Simulation summary

When LiCuClBr (#6) (1 + 1 superlattice) is calculated with PBE+D3, the calculated E_gap is 1.44 eV.

When ordered GaP0.5As0.5 (#31) is calculated with CHGNet 0.3.0+D3(BJ) (machine-learned potential), the V/N is 21.2 Å^3/atom.

When a sheet of SnSe2 (two layers, parallel, Se over a deeper Se) is calculated with HSE06@PBE, the calculated Eg (direct) is 1.547 eV.

We ran DFT (PBEsol) on tetragonal perovskite PbTiO3 (remark: doubtful: it relaxed to a cell whose proportions differ from the given one's by over 8%) and found that its electron effective mass m* is 0.80 m0.

We ran DFT-LDA on SbNbCS (#44) and found that its electronic density of states near the Fermi level (within about 0.4 eV) is 0.341 states/eV per atom.

When ZnHg2STe2 (P3m1) is calculated with PET-MAD-S 1.6 (machine-learned potential), the C44 is 14.87 GPa and the highest Γ-point phonon frequency of the simulation cell is 260.0 1/cm.

We ran HSE06 hybrid DFT on a sheet of ZrS2 (two layers, turned 180°, S over S) and found that its calculated Eg (direct) is 2.489 eV.

When Mg3O2Se (#164) is calculated with SevenNet-l3i5 (machine-learned potential), the V/N is 13.4 Å^3/atom.

When EuCd2Sb2 (#164) is calculated with DFT (PBE), the net magnetic moment μ is 1.39 μ_B/atom. When it is measured, the saturation moment per atom is 1.39 μB (trigonal layered, CaAl2Si2 type, single crystal, 1.8 K, SQUID magnetization).

When ordered TaMo0.5W0.5N2 (#187) (2 + 2 superlattice) is calculated with DFT (PBEsol), the electronic density of states near the Fermi level (within about 0.4 eV) is 0.392 states/eV per atom.

When Ta2MoWCN (#6) (1 + 1 superlattice) is calculated with DFT (PBEsol), the calculated E_gap is 0.00 eV.

We ran r2SCAN meta-GGA on fluorite-type SrCl2 (Fm-3m) and found that its polycrystalline longitudinal elastic wave velocity vl is 4.323 km s⁻¹, its speed of sound (shear waves, polycrystal) is 2.209 km s⁻¹ and its elastic-constant Debye temperature TD is 241.0 K. When SrCl2 (Fm-3m) is measured, the longitudinal speed of sound is 4.3 km/s (195 K, orientational average), the transverse speed of sound is 2.116 km/s (fluorite) and the Debye temperature is 236.7 K (fluorite, 298 K, from elastic constants, from Hill average velocities, Brillouin scattering elastic constants).

When a sheet of ScGe2SbS5 (two layers, parallel, S over Sc) is calculated with r²SCAN+rVV10, the calculated E_gap is 0.00 eV.

When W3Re (#10) is calculated with PET-OMAD-S (machine-learned potential), the enthalpy of formation is 0.04 eV/atom.

When a sheet of ordered GaTe0.5Se0.5 (two layers, parallel, Te over a hollow) is calculated with rev-vdW-DF2 (remark: doubtful), the electron affinity (EA) is 4.83 eV.

When a sheet of VS2 (two layers, turned 180°, S over a hollow) is calculated with PBE+D3(BJ), the lattice parameter a is 3.139 Å, the mean NN distance is 2.341 Å, the geometric thickness (center to center of the outermost atoms) is 8.675 Å and the interlayer separation d (center to center) is 5.690 Å.

We ran PBE+D3(BJ) on 2H-WSe2 (#194) and found that its total (electronic + ionic) dielectric constant is 13.3. Measurements on WSe2 (P63/mmc) find a static permittivity of 16 (in the basal plane).

We ran AM05 on NaAgAu2O2 (#67) (2 + 2 superlattice) and found that its electron effective mass m* is 1.31 m0.

We ran DFT (PBE) on hcp Pd (#194) (remark: doubtful) and found that its electronic density of states near the Fermi level (within about 0.4 eV) is 1.783 states/eV per atom.

When ordered Ta0.5Nb1.5BiP (#25) is calculated with DFT (PBEsol), the enthalpy of formation is -0.25 eV/atom.

We ran PET-MAD-S 1.6 (machine-learned potential) on Sc2TaVAl2As2 (#6) (1 + 1 superlattice) and found that its bulk modulus is 117 GPa.

We ran PET-OMAD-S (machine-learned potential) on ordered InP0.5As0.5 (#115) and found that its V/N is 26.8 Å^3/atom.

We ran r2SCAN meta-GGA on Nb2CN (P-6m2) (1 + 1 superlattice) and found that its calculated E_gap is 0.00 eV.

We ran PET-MAD-S 1.6 (machine-learned potential) on BaZnNF (#129) and found that its enthalpy of formation is -1.75 eV/atom.